DFT results

According to r2SCAN+rVV10, Ga4GeS4 (space group I-4) (remark: without LO-TO splitting) has a highest-frequency Γ mode without LO–TO splitting of 347 cm⁻¹. At the r2SCAN level, CuAu-type MgIn shows a ρ of 5.09 g/cm3, a signed distance to the hull of all other phases (positive above) of -10 meV atom⁻¹, a cohesive energy of 2.19 eV per atom and an electronic density of states at the Fermi level N(E_F) of 0.36 per eV per atom. At the HSE06 level, NaInSi2O6 (space group #15) shows a theoretical direct gap E_g^dir of 5.70 eV, a ρ of 4.11 g/cm3 and a signed distance to the hull of all other phases (positive above) of -21 meV atom⁻¹. Experiment gives it a density of 4.13 g/cm³ (pyroxene, calculated from X-ray cell). At the r2SCAN, of the electrons alone, at long wavelengths level, Tl2BaF4 (space group I4/mmm) shows an optical index n of 1.791 and a birefringence of 0.099. According to a calculation of effective masses (r2SCAN on HSE06+D3's structure, without spin-orbit coupling), Zn2SeBr2 (space group P-4m2) (remark: or more) has a m_h* along the heaviest direction of 50 mₑ. At the rev-vdW-DF2 level, BiBr (space group #12) shows a binding energy E_b between chains of 227 meV/Å. At the HSE06 level, proustite (Ag3AsS3) shows a theoretical E_g of 1.90 eV. Experiment gives Ag3AsS3 (R3c) a band gap of 1.85 eV (proustite, powder, diffuse reflectance spectroscopy). According to PBEsol, SrIn5Sn2 (space group #139) has a volume per atom of 26.7 Å^3/atom.